Simulation summary

With DFT (LDA), we obtain for a thin film exposing the (001) face of NbC (t ≈ 9 Å, outermost Nb atoms replaced with In) an electronic density of states near the Fermi level (within about 0.2 eV) of 0.326 states/eV per atom.
With HSE06@PBE, we obtain for β-Ga2O3 [No. 12] a theoretical energy band gap of 4.0 eV. Measurements on Ga2O3 (C2/m) find a band gap of 4.6 eV (beta, monoclinic, powder, 300 K, diffuse reflectance).
Calculations on the (110) facet of B2 TiFe (d_slab = 12.4 Å) with DFT-PBE (remark: doubtful: it includes the strain energy of another functional's geometry) yield a surface energy γ of 2.6 J/m^2.
Calculations on the (110) facet of Au (d_slab = 7.2 Å) with r2SCAN+SOC (remark: doubtful: it includes the strain energy of another functional's geometry) yield a surface energy γ of 1.1 J/m^2. Experimentally, Au (fcc, Fm-3m) has a mean surface energy of 1.4 J/m².
Calculations on tetragonal Sc3V3Tl2C2 [No. 115] with MACE-MPA-0 (machine-learned potential) yield a compression modulus of 106 GPa.
With DFT-PBE, we obtain for trigonal AlPb11S4Se4Te4 [No. 156] (remark: doubtful: the moment doesn't fit the electron count, so bands are partly filled on this k-mesh) a maximum site-projected spin moment of 0.050 μ_B.
With DFT-PBEsol, we obtain for the (110) facet of tetragonal CrCo [No. 123] (d_slab = 6.9 Å) (remark: doubtful) an electronic density of states near the Fermi level (within about 0.2 eV) of 1.464 states/eV per atom.
With DFT-PBE, we obtain for the (010) facet of monoclinic TiAl [No. 12] (d_slab = 7.3 Å) a work function φ of 3.1 eV.